DFT results

- rhombohedral Zn$_{8}$Ga (space group R-3m, rhombohedral): DFT-r2SCAN volume 14.7 Å³ per atom
- ScRh3Si7 (space group R-3c): DFT-r2SCAN volume 14.6 Å³ per atom [expt.: volume = 14.56 Å³/atom (diffraction)]
- Ca2InN (space group Cmcm): DFT-PBEsol volume 21.4 Å³ per atom [expt.: volume = 22.16 Å³/atom (diffraction)]
- trigonal ZnGeP$_{2}$S$_{6}$ (space group P3, trigonal): r²SCAN+D4 volume 20.9 Å³ per atom
- tetragonal Cs$_{2}$ZrO$_{2}$F$_{2}$ (space group I4/mmm, tetragonal): r²SCAN+rVV10 volume 19.0 Å³ per atom
- orthorhombic ReAlSi (space group Imm2, orthorhombic): DFT-r2SCAN volume 13.4 Å³ per atom
- hexagonal PdTl (space group P6/mmm, hexagonal): DFT-r2SCAN volume 21.6 Å³ per atom
- monoclinic K$_{2}$TlSbS$_{3}$ (space group Cm, monoclinic): r²SCAN+rVV10 volume 28.7 Å³ per atom